First-principles data

rock-salt potassium bromide [Fm$\bar{3}$m] was studied in PBE+D3(BJ), where its volume equals 35.1 Å³ per atom. When it is measured, the volume is 35.94 Å³/atom (diffraction).
Within PBEsol, Li$_{2}$F [P$\bar{3}$m1] (uniaxial strain ε = +1.6% along [11$\bar{2}$0]) is found to have a volume of 11.9 Å³ per atom.
Sn$_{2}$CuBi$_{2}$Pd$_{3}$ [Pmm2] was studied in PBEsol, where its volume equals 20.7 Å³ per atom.
TaBiS$_{2}$Se$_{2}$ [P3m1] was studied in PBE+D3(BJ), where its volume equals 22.4 Å³ per atom.
Within MACE-MPA-0 (machine-learned potential), AlMnVC [P$\bar{3}$m1] (P3m1-ordered, unlike-pair fraction 0%) is found to have a volume of 11.4 Å³ per atom.
Within PBE, SiC (carborundum) [P6$_{3}$/mmc] is found to have a volume of 8.5 Å³ per atom. When SiC (24-layer polytype, R3m) is measured, the volume is 10.37 Å³/atom (diffraction).
NaLaTi$_{2}$O$_{6}$ (sodium lanthanum titanate) [P4/mmm] was studied in PBE, where its volume equals 12.0 Å³ per atom.
Sn$_{2}$Si$_{3}$C$_{4}$Ge [R3m] (at p = 6 GPa) was studied in optB88-vdW, where its volume equals 14.3 Å³ per atom.
Within PBEsol, Ti$_{2}$PbBaO$_{6}$ [Pmm2] is found to have a volume of 12.6 Å³ per atom.
Within SevenNet-l3i5 (machine-learned potential), NiIrGe [P6$_{3}$/mmc] is found to have a volume of 13.1 Å³ per atom.
Within LAK, cubic perovskite strontium zirconium oxide is found to have a volume of 14.6 Å³ per atom. In experiments on SrZrO3 (Pnma), the volume is 13.79 Å³/atom (diffraction).
Within PBE, Rb3Au3Sb2 [R-3m] (-2.25% uniaxial strain along [0001]) is found to have a volume of 35.1 Å³ per atom. Experimentally, unstrained Rb3Au3Sb2 (R-3m) has a volume of 32.49 Å³/atom (diffraction).
Pd$_{2}$Co$_{2}$Fe$_{3}$ [R3m] (uniaxial strain ε = -2.4% along [0001]) was studied in EAM (force field), where its volume equals 12.4 Å³ per atom.
NbTaSe$_{3}$Te [P3m1] was studied in rVV10, where its volume equals 24.3 Å³ per atom.
Pd$_{3}$V [Pm$\bar{3}$m] was studied in SCAN, where its volume equals 14.3 Å³ per atom. When Pd3V (I4/mmm) is measured, the volume is 14.34 Å³/atom (diffraction).
ZrPtCo5Ge6 [Cmm2] was studied in PET-OMat-S (machine-learned potential), where its volume equals 13.9 Å³ per atom.
stannite-type FeCu$_{2}$GeS$_{4}$ (uniaxial strain ε = -1.6% along [001]) was studied in SevenNet-0 (machine-learned potential) (remark: not the ground state), where its volume equals 18.7 Å³ per atom. In the lab, unstrained FeCu2GeS4 (I-42m) shows a volume of 18.63 Å³/atom (diffraction).
Within PBE, SrSeO$_{3}$ (strontium selenite) [P2$_{1}$/m] is found to have a volume of 16.1 Å³ per atom. As measured, it has a volume of 15.29 Å³/atom (295 K, diffraction).
Within RPBE, eta-Hf$_{3}$N$_{2}$ [R$\bar{3}$m] (uniaxial strain ε = -2% along [0001]) is found to have a volume of 14.2 Å³ per atom.
Within PBEsol, HfSi$_{3}$C$_{2}$Ge$_{2}$ [P3m1] is found to have a volume of 14.6 Å³ per atom.
Within PBE, AlGaBN$_{3}$ [P3m1] (at p = 4 GPa) is found to have a volume of 9.3 Å³ per atom.
Within PET-MAD-S 1.6 (machine-learned potential), PbSn$_{2}$Si [P$\bar{4}$m2] is found to have a volume of 32.6 Å³ per atom.
Ga (elemental gallium) [R$\bar{3}$m] was studied in PBEsol, where its volume equals 21.6 Å³ per atom. As measured, Ga (Cmcm) has a volume of 18.63 Å³/atom (220 K, diffraction).
Mg3Sb2 [Pn-3m] was studied in LDA, where its volume equals 28.2 Å³ per atom. In the lab, Mg3Sb2 (P-3m1) shows a volume of 26.18 Å³/atom (diffraction).
Within PBE, TiW$_{2}$ZrSi$_{4}$ [Pmm2] (at p = 4 GPa) is found to have a volume of 15.4 Å³ per atom.
C15 Laves phase Pd$_{2}$Ba [Fd$\bar{3}$m] was studied in PBEsol, where its volume equals 20.8 Å³ per atom.
Within revPBE+D3(BJ), wurtzite zinc monoselenide [P6$_{3}$mc] is found to have a volume of 22.4 Å³ per atom. Experiment gives it a volume of 22.39 Å³/atom (diffraction).
Nb$_{2}$LiKO$_{6}$ [R3m] (under biaxial strain of -0.8% in the (0001) plane) was studied in PET-OMat-S (machine-learned potential), where its volume equals 17.0 Å³ per atom.
Within PBEsol, PbGe$_{7}$ [Pmm2] is found to have a volume of 24.8 Å³ per atom.
Within PBE, BeSO$_{4}$ (anhydrous beryllium sulfate) [I$\bar{4}$] (at p = 6 GPa) is found to have a volume of 10.6 Å³ per atom. Measurements on BeSO4 (I-4) at ambient pressure find a volume of 11.59 Å³/atom (diffraction).
ZnNaO$_{4}$ [P2/m] was studied in PBEsol, where its volume equals 10.7 Å³ per atom.
Within PBE, HfZrWN3 [P3m1] is found to have a volume of 11.3 Å³ per atom.